Computed values

Calculations on VPtPd2Si4 (Pm) with BLYP yield a ΔEf of -0.31 eV atom⁻¹. Calculations on Mn2Cd2O7 (Fd-3m) with MACE-MPA-0 (machine-learned potential) (remark: without LO-TO splitting) yield a highest Γ-point phonon frequency of 567 cm⁻¹. With DFT (PBE), we obtain for 6H-silicon carbide a hole effective mass mh* harmonically averaged over directions of 0.616 m_0. When SiC (P63mc) is measured, the hole mass is 1 m_e (6H, single overall value). With PET-OMat-S (machine-learned potential), we obtain for GaIn2NAs2 (P3m1) (at 4.5 GPa) a volume of 21.8 A^3/atom. With DFT (PBEsol), we obtain for Pd5Co2Fe (Pm) a volume of 13.3 A^3/atom. Calculations on SrHI (P4/nmm) with PBE+D3(BJ) yield a lattice parameter a of 4.303 angstrom, a ρ_calc of 4.741 g/cc and a mean NN distance of 2.794 angstrom. Measurements on SrHI (P4/nmm) find a = 4.371, c = 8.45 Å (diffraction) and a density of 4.43 g/cm³ (PbClF type, 298 K). Calculations on In2GaAlO6 (P-6m2) with PBEsol+D3 yield an elastic-constant Debye temperature TD of 531.3 K. With DFT (PBEsol), we obtain for Ag4OI2 (I4/mmm) (on the lattice of Na4OI2) a softest optical mode frequency at q = 0 (negative if unstable) of -38.15 cm⁻¹. With DFT (PBEsol), we obtain for CuCs2F6 (Fm-3m) (-3% biaxial strain in the (001) plane) (remark: doubtful) a d_min(F–first shell) of 1.809 angstrom, a longest F–X distance (X = first-shell neighbor) of 1.903 angstrom and a (001) out-of-plane strain of 4.641 %. With DFT (PBEsol), we obtain for Al2InScN4 (I-4) a softest optical mode frequency at q = 0 (negative if unstable) of 185.1 cm⁻¹, a mean electronic dielectric constant ε∞ of 6.009, a directionally averaged long-wavelength refractive index of 2.451 and an optical birefringence (extraordinary minus ordinary) of -0.054. Calculations on Li4NbO4 (I4/m) (at 16 GPa) with DFT (PBEsol) yield a relative volume change of -13.72 %. With SevenNet-0 (machine-learned potential), we obtain for thortveitite-type manganese(II) pyrophosphate (-0.5% biaxial strain in the (100) plane) a volume of 11.9 A^3/atom. When unstrained Mn2P2O7 (C2/m) is measured, the volume is 11.45 Å³/atom (diffraction). With GFN1-xTB (tight binding), we obtain for AlInPAs (R3m) (+2% biaxial strain in the (0001) plane, other dimensions held) a softest optical mode frequency at q = 0 (negative if unstable) of 30.14 cm⁻¹. Calculations on ZnPbTe2 (P3m1) with DFT (PBEsol) yield a ΔEf of -0.23 eV atom⁻¹. Calculations on TaYBr2Cl6 (P1) (-0.5% uniaxial strain along [001]) with PBE+D3(BJ) yield a lattice parameter a of 6.341 angstrom, a lattice parameter b of 6.362 angstrom, a length of lattice vector c of 7.497 angstrom, a ρ_calc of 3.645 g/cc, a mean NN distance of 2.420 angstrom and a d_min(Br–first shell) of 2.530 angstrom. Calculations on SnMg2SiN4 (I-4) (+1% biaxial strain in the (001) plane) with PET-OMAD-S (machine-learned potential) yield a strain energy of 0.831 meV atom⁻¹ and an average in-plane normal stress (+ tensile, − compressive) of 1.101 GPa. With HSE06@PBE, we obtain for NbLaPb2O6 (Pmm2) a theoretical band-gap energy of 2.92 eV. Calculations on SnPbC2 (P-4m2) with optB88-vdW (remark: without LO-TO splitting) yield a highest Γ-point phonon frequency of 561 cm⁻¹. With rev-vdW-DF2, we obtain for Mo4SSeTe6 (P3m1) (+3% biaxial strain in the (10-10) plane, other dimensions held) a mean NN distance of 2.653 angstrom, a d_min(Mo–first shell) of 2.467 angstrom and a longest Mo–X distance (X = first-shell neighbor) of 2.753 angstrom. Calculations on PtSn2S5Se (P3m1) (+1% uniaxial strain along [0001]) with PET-OMat-S+D3(BJ) (machine-learned potential) yield a volume of 21.3 A^3/atom. With DFT (PBE), we obtain for tantalum mononitride (P63/mmc) a volume of 10.6 A^3/atom. Experiment gives it a volume of 9.89 Å³/atom (diffraction). Calculations on CrB-type GaNd (+1% biaxial strain in the (010) plane) with DFT (PBE) yield a lattice parameter a of 4.588 angstrom, a lattice parameter b of 11.22 angstrom, a length of lattice vector c of 4.231 angstrom, a ρ_calc of 6.525 g/cc, a mean NN distance of 2.929 angstrom and a d_min(Ga–first shell) of 2.644 angstrom. When GaNd (Cmcm) is measured, a = 4.435, b = 11.23, c = 4.182 Å (diffraction, on the paper's own axes). With DFT (PBE), we obtain for NbBiPb2O6 (Pmm2) (on the lattice of Ba2BiNbO6) (remark: doubtful) a hole effective mass mh* harmonically averaged over directions of 1.272 m_0. Calculations on wurtzite AlN (P63mc) (-1% biaxial strain in the (0001) plane) with DFT-LDA yield a softest optical mode frequency at q = 0 (negative if unstable) of 234.1 cm⁻¹.